With GGA-PBEsol, we obtain for tetragonal Ti$_2$CaSrN$_4$ in P4mm an elastic stiffness coefficient c$_{13}$ of 79.34 GPa, an elastic stiffness coefficient c$_{33}$ of 207.5 GPa, an elastic stiffness coefficient c$_{44}$ of 50.77 GPa and a polycrystalline Poisson's ratio ν (Hill average) of 0.376.
Calculations on orthorhombic NiCo$_4$ in Immm (-1.2% (100) biaxial strain) with MEAM (force field) yield a volume per atom of 11 Å3/atom.
With GGA-PBEsol, we obtain for rhombohedral Sr$_3$BaO$_3$ in R3m an aggregate compressional wave velocity V$_P$ of 3.846 km s⁻¹, a S-wave velocity of the polycrystalline material of 1.801 km s⁻¹ and a θ$_D$ from elastic constants of 201.6 K.
Calculations on rhombohedral BeCd$_4$Te$_5$ in R3m with HSE06 hybrid DFT yield a crystallographic density D$_x$ of 5.569 g/cm3, an average nearest-neighbour interatomic distance of 2.718 Å, an a of 4.506 Å, a cell length c of 55.80 Å and an average distance from the Be site to its 4 nearest neighbors of 2.619 Å.
With GFN1-xTB (tight binding), we obtain for SiGe in R3 (at 7.5 GPa) a volume per atom of 20 Å3/atom.
With CHGNet 0.3.0 (machine-learned potential), we obtain for Li2MgGeTe4 in I-4 (-1% biaxial strain in the (001) plane) a volume per atom of 31 Å3/atom.
Calculations on tetragonal Y$_3$Ba in P4/mmm with GGA-PBEsol yield an in-plane ρλ product of 10.47 10⁻¹⁶ Ω m² and a ρ$_{0λ}$ along c of 24.66 10⁻¹⁶ Ω m².
Calculations on cubic HgNaCs$_2$F$_6$ in Fm$\bar{3}$m (at 4 GPa) with r2SCAN meta-GGA yield a volume per atom of 17 Å3/atom.
With HSE06 hybrid DFT, we obtain for trigonal Zn$_2$CdSe$_3$ in P3m1 a volume per atom of 25 Å3/atom.
Calculations on tetragonal Al$_5$Zn$_3$Sr$_2$ in P$\bar{4}$m2 with HISS (remark: doubtful) yield a density of electronic states g(E) within roughly 0.2 eV on either side of the Fermi level of 0.263 states/eV per atom.
Calculations on tetragonal NbAgNa$_2$O$_4$ in I$\bar{4}$2m with GAM yield a calculated E$_g$^dir of 2.549 eV.
With HSE06 hybrid DFT, we obtain for Ca4Bi6O13 in Amm2 (at 20 GPa) a lowest ω$_{opt}$(Γ) (< 0 if imaginary) of 60.64 cm^-1.
Calculations on cubic AgScRb$_2$Cl$_6$ in Fm$\bar{3}$m with rSCAN yield a volume per atom of 28 Å3/atom.
With r2SCAN meta-GGA, we obtain for α-VBiPbO$_5$ (uniaxially strained by -1.5% along [001], zero transverse strain) a lowest ω$_{opt}$(Γ) (< 0 if imaginary) of 46.57 cm^-1, a direction-averaged optical dielectric constant of 4.913 and a polarization-averaged long-wavelength refractive index of 2.217.
Calculations on SnGe4Pb in P3m1 with TPSS yield a density of electronic states g(E) within roughly 0.2 eV on either side of the Fermi level of 0.121 states/eV per atom.
Calculations on rhombohedral SnPd$_5$ in R32 with HSE06 hybrid DFT yield a lowest ω$_{opt}$(Γ) (< 0 if imaginary) of 65.88 cm^-1.
With PET-MAD-S 1.6 (machine-learned potential), we obtain for PbHf$_2$C MAX phase a lowest ω$_{opt}$(Γ) (< 0 if imaginary) of 44.84 cm^-1.
Calculations on monoclinic Ag$_2$Cu$_2$Ni in Cm with mBEEF yield a volume per atom of 14 Å3/atom.
With GGA-PBEsol, we obtain for famatinite Cu$_3$SbS$_4$ in I$\bar{4}$2m (+2% uniaxial strain parallel to [100]) a density of electronic states g(E) within roughly 0.2 eV on either side of the Fermi level of 0.274 states/eV per atom, a strain-induced change in total energy of 1.196 meV/atom and an axial stress under uniaxial loading (tensile positive) of 1.006 GPa.
With PET-MAD-S 1.6 (machine-learned potential), we obtain for rhombohedral InBiO$_3$ in R3c a volume per atom of 14 Å3/atom. Experiment gives InBiO3 (Pna21) a volume of 13.99 Å³/atom (diffraction).
Calculations on hexagonal Cu$_3$Ir$_2$Pt in P$\bar{6}$m2 (+2.25% (0001) biaxial strain) with HSE03 (remark: doubtful) yield a strain-induced change in total energy of 21.22 meV/atom.
With r2SCAN meta-GGA, we obtain for cubic Ta$_2$Ca$_2$O$_7$ in Fd$\bar{3}$m (-3% uniaxial strain parallel to [111]) a volume per atom of 13 Å3/atom. Experimentally, unstrained Ta2Ca2O7 (Fd-3m) has a volume of 12.67 Å³/atom (diffraction).
With MS-B86bl, we obtain for hexagonal SnAuV$_4$C$_2$ in P$\bar{6}$m2 a volume per atom of 13 Å3/atom.
With r2SCAN meta-GGA, we obtain for tetragonal RhPdCaGe$_2$ in I$\bar{4}$m2 a density of electronic states g(E) within roughly 0.2 eV on either side of the Fermi level of 0.531 states/eV per atom, a Drude ħω_p (rms average over x, y and z) of 4.250 eV, an ab-plane unscreened plasma frequency of 4.156 eV, an unscreened plasma frequency along c of 4.432 eV, a direction-averaged ρλ of 14.02 10⁻¹⁶ Ω m² and an in-plane ρλ product of 13.30 10⁻¹⁶ Ω m².